Simulation summary

Task: estimate the r2SCAN+SOC result for MgK2GeCl6 (R-3, rhombohedral).
Answer: directionally averaged hole effective mass (harmonic mean) 2.333 mₑ

Task: estimate the r2SCAN result for intermetallic Ti3Fe2Zn (P4/mmm, tetragonal).
Answer: theoretical E_g 0.00 eV

Task: estimate the r2SCAN result for Tl3IBr2 (Immm) (remark: without LO-TO splitting).
Answer: highest-frequency Γ mode without LO–TO splitting 82 1/cm

Q: What does r2SCAN give for Al2B2PAs3 (Cm, monoclinic)?
A: The mass density is 3.927 g/cm3, the nearest-neighbor distance averaged over all atoms is 2.164 Å, the a-axis lattice constant is 13.37 Å, the length of lattice vector b is 3.633 Å, the c is 6.429 Å and the angle β between the conventional lattice vectors a and c is 116.1 °.

Task: estimate the r2SCAN result for the cesium nitride CsN3 (R-3m, rhombohedral) (remark: doubtful: two programs disagree under PBEsol).
Answer: directionally averaged hole effective mass (harmonic mean) 2.467 mₑ

Task: estimate the r2SCAN result for BiIn2Pt4Ti4Sb (I-4, tetragonal).
Answer: cell volume per atom 20.1 Å^3/atom

Q: What does PBEsol give for Bi2O2Se (I4/mmm)?
A: The direction-averaged lattice contribution to the thermal conductivity at room temperature is 2.644 W/(m K), the lattice thermal conductivity κ_⊥ (normal to c) at room temperature is 3.189 W/(m K), the lattice thermal conductivity κ_L along c at room temperature is 1.553 W/(m K) and the isotopically pure lattice thermal conductivity κ_pure at room temperature, averaged over x, y and z is 2.661 W/(m K).
In experiments on Bi2O2Se (I4/mmm), the thermal conductivity is 1 W/(m K) (polycrystal, 295 K, measured total), the thermal conductivity is 1.74 W/(m K) (single crystal, in the basal plane, 300 K, frequency-domain thermoreflectance) and the thermal conductivity is 0.92 W/(m K) (single crystal, along c, 300 K, frequency-domain thermoreflectance).

Task: estimate the PBEsol result for intermetallic Mg2CdSc6In3 (C2/m, monoclinic) (biaxially strained by +1.2% in the (100) plane).
Answer: cell volume per atom 21.9 Å^3/atom

Task: estimate the PBEsol result for K2PbF2Cl2 (I4/mmm).
Answer: directionally averaged hole effective mass (harmonic mean) 0.555 mₑ, isotropic shear modulus μ (Hill approximation) 11.12 GPa, polycrystalline Young's modulus (Hill) 29.18 GPa, elastic constant C11 70.24 GPa and elastic constant C12 13.48 GPa

Task: estimate the WC result for the lanthanum palladium zinc silicide LaPdZn2Si (Imm2, orthorhombic).
Answer: density of electronic states g(E) within roughly 0.2 eV on either side of the Fermi level 0.531 states/eV per atom

Task: estimate the PBEsol result for intermetallic MoAl (Pmma, orthorhombic).
Answer: cell volume per atom 15.0 Å^3/atom

Task: estimate the r2SCAN result for ordered RhCd0.5Zn1.5 (Cmmm, orthorhombic).
Answer: theoretical E_g 0.00 eV